Computed values

| Crystal | Symmetry | System | observed | Theory | Remark | Result |
|---|---|---|---|---|---|---|
| Hf2TiCr2N5 | No. 44 | - | - | DFT (r2SCAN) | - | a-axis lattice constant 3.086 Å; b-axis length 4.383 Å; c-axis length 15.12 Å; calculated density 9.400 g cm⁻³; average distance from each atom to its closest neighbor 2.126 Å; avg. distance from Cr to its 6 NNs 2.138 Å |
| AlCo2Si2 | No. 164 | Fe dopant on a Co site (Fe_Co), 1 in 18 | - | hybrid DFT (HSE06) | doubtful: it includes the strain energy of another functional's geometry | ΔE_sub 1.4 eV |
| Ta3TiC3Si | Cm | neutral C vacancy (next to 4 Ta and 1 Ti), 24-atom cell, from the pure elements | - | OFR2 | doubtful: it includes the strain energy of another functional's geometry | formation energy 1.8 eV |
| ordered Al0.125In0.625Ga0.25Te0.25Se0.75 | No. 6 | - | - | SCAN+rVV10 | doubtful: it includes the strain energy of another functional's geometry | mixing enthalpy with respect to R3m In3GaTeSe3 and R3m Al3GaTeSe3 -4.214 meV atom⁻¹ |
| Y2Pt3Cu | P63/mmc | Ta substituting for Y, 1 in 12 | - | AM05 | - | density of states within about 0.4 eV of the Fermi energy 0.502 states/eV per atom |
| YbBr2 | Pbcn | La substituting for Yb, 1 in 8 | - | hybrid DFT (HSE06) | doubtful: a missing or small moment may come from starting with too little spin, or none; 4f levels left out | computed widest gap in the density of states around EF 5.263 eV; computed gap between the highest occupied and lowest unoccupied levels 0.000 eV |
| MoSSe | No. 58 | Br dopant on a Se site (Br_Se), 1 in 8 | MoSSe (Janus 1H monolayer, P3m1): optical gap 1.75 eV (monolayer, 77 K, photoluminescence) | HSE06+D3(BJ) | - | computed widest gap in the density of states around EF 0.425 eV; computed gap between the highest occupied and lowest unoccupied levels 0.000 eV; total magnetic moment per cell 1 μ_B; maximum spin magnetic moment on a single atom 0.410 μ_B |
| Rh3Cu | I4/mmm | neutral Rh vacancy (site 1 of 2), 32-atom cell | - | DFT-PBEsol | - | density of states within about 0.4 eV of the Fermi energy 1.304 states/eV per atom |
| Pd3Ag13 | Amm2 | Li substituting for Pd (next to 11 Ag and 1 Pd), 1 in 6 | - | hybrid DFT (HSE06) | - | density of states within about 0.4 eV of the Fermi energy 0.221 states/eV per atom |
| zirconium disulfide | - | Cl dopant on a S site (Cl_S) in a sheet, 1 in 24 | - | hybrid DFT (HSE06) | - | WF 5.2 eV |
| SnZn3Si2O9 | No. 5 | - | - | DFT-PBEsol | - | electron band mass 0.41 m0 |
| PdRb2F3Cl | No. 38 | - | - | r²SCAN+SOC | doubtful: it includes the strain energy of another functional's geometry | formation enthalpy -2.2 eV per atom |
| AgCu7 | Fmmm | Zn substituting for Ag, 1 in 4 | - | DFT (r2SCAN) | - | density of states within about 0.4 eV of the Fermi energy 0.285 states/eV per atom |
| ordered GaTe0.125Se0.75S0.125 | No. 156 | neutral missing Se atom (v_Se) (site 2 of 6), 48-atom cell, from the pure elements | - | PET-OMAD-S+D3(BJ) (machine-learned potential) | - | formation energy 2.8 eV |
| monocalcium aluminate | No. 11 | H dopant on an O site (H_O) (site 3 of 4), 12.5% H | - | hybrid DFT (HSE06) | - | a-axis lattice constant 5.603 Å; b-axis length 3.741 Å; c-axis length 7.258 Å; average bond length at the dopant site (2 nearest neighbors) 1.953 Å; volume change per atom 2.509 % |
| Ru3MoGe4 | No. 146 | - | - | LAK | doubtful: it includes the strain energy of another functional's geometry | mixing enthalpy with respect to P213 RuGe and P213 MoGe 36.76 meV atom⁻¹ |
| Ni3Cu2Ag4 | No. 8 | - | - | EAM (force field) | - | volume per atom 14 Å3/atom |
| AuCa2O2Cl | No. 166 | - | - | HLE17 | - | computed electronic band gap 4.2 eV |
| B2CS | No. 122 | (110) surface, 5.8 Å film | - | HSEsol | - | conduction band minimum below the vacuum level 4.0 eV |
| GaPd2Ba | No. 166 | (11-20) surface, 13.1 Å film | - | hybrid DFT (HSE06) | - | density of states within about 0.2 eV of the Fermi energy 0.470 states/eV per atom |
| Ta7Mo | I4/mmm | (100) surface, 4.6 Å film | - | DFT (r2SCAN) | - | average distance from each atom to its closest neighbor 2.654 Å; film thickness (nucleus to nucleus) 2.402 Å; smallest interatomic separation 2.578 Å |
| perovskite manganese titanate | - | - | MnTiO3 (R-3): volume 10.89 Å³/atom (diffraction) | DFT (r2SCAN) | not the ground state | volume per atom 10 Å3/atom |
| AuV | No. 11 | (100) surface, 5.5 Å film | - | DFT-PBEsol | - | average distance from each atom to its closest neighbor 2.531 Å; film thickness (nucleus to nucleus) 3.611 Å; smallest interatomic separation 2.345 Å |
| La4SbSe2S | No. 74 | (110) surface, 12.2 Å film | - | DFT (LDA) | - | WF 3.0 eV |
| Pd5CuSn2 | Pbam | neutral Cu vacancy, 32-atom cell, from the pure elements | - | DFT (r2SCAN) | - | formation energy 0.6 eV |
| BiSn3LiTe5 | - | thin (11-20)-oriented layer, about 9 Å thick (on the ordered crystal's own axes), with Ge for the outermost Sn | - | hybrid DFT (HSE06) | - | IP 4.8 eV |
| NiPt2Si4 | No. 166 | (10-11) surface, 9.7 Å film | - | DFT (r2SCAN) | - | specific surface energy 1.2 J/m2 |
| ordered W0.4Mo0.6Se2 | No. 8 | ultrathin sheet, 2 layers | - | DFT (LDA) | doubtful | conduction band minimum below the vacuum level 4.1 eV |
| ScYLa2 | No. 160 | (11-20) surface, 5.3 Å film | - | BLYP | - | WF 1.7 eV |
| ordered BaHf0.75Ti0.25O3 | No. 38 | - | - | DFT-PBEsol | - | computed widest gap in the density of states around EF 2.945 eV; computed gap between the highest occupied and lowest unoccupied levels 2.945 eV |
| wolframite-type magnesium molybdate | No. 13 | Ca dopant on a Mg site (Ca_Mg), 1 in 4 | undoped MgMoO4 (C2/m): band gap 4.97 eV (single crystal, optical absorption edge) | hybrid DFT (HSE06) | - | computed widest gap in the density of states around EF 4.039 eV; computed gap between the highest occupied and lowest unoccupied levels 4.039 eV |
| Zn10AuPd3Y2 | No. 8 | - | - | PET-MAD-S 1.6 (machine-learned potential) | doubtful: the cell and its end members may not have kept one structure | mixing enthalpy with respect to Immm YAu2Zn5 and Immm YPd2Zn5 1.269 meV atom⁻¹ |